Formula	Space group	Theory	Bandgap (r2SCAN, SOC included) [eV]	expt.
ordered Na0.5Li0.5GaSi2O6	#5	r2SCAN+SOC	5.34	-
C7H5Br2NO2	P-1	r2SCAN+SOC	2.87	-
Bi2CdHfO6	#146	r2SCAN+SOC	2.94	-
AgCsHgSe2	#67	r2SCAN+SOC	1.43	-
FGeN	#36	r2SCAN+SOC	3.37	-
BeCu2GeS4	#121	r2SCAN+SOC	0.68	-
tolovkite (IrSSb)	#198	r2SCAN+SOC	1.59	-
KLuS2	#194	r2SCAN+SOC	2.64	KLuS2 (R-3m): optical gap 4.03 eV (at room temperature, by photoluminescence excitation, on Eu-doped single-crystalline platelets)
CaCs2O6Pu	#225	r2SCAN+SOC	0.30	-